Simulation summary

At the DFT-PBEsol level, Rb3CsC4N4 in No. 42 shows a heat of formation of -0.22 eV/atom.
At the DFT (LDA) level, Ga6Se5S in P3m1 shows a heat of formation of -0.57 eV/atom.
At the SevenNet-l3i5 (machine-learned potential) level, Pt3Fe in No. 139 shows a heat of formation of -0.11 eV/atom. In the lab, Pt3Fe (Pm-3m) shows a formation enthalpy of -82.6 kJ/mol (give or take 0.024).
At the BEEF-vdW level, ZrHf3C2N2 in No. 25 shows a heat of formation of -1.40 eV/atom.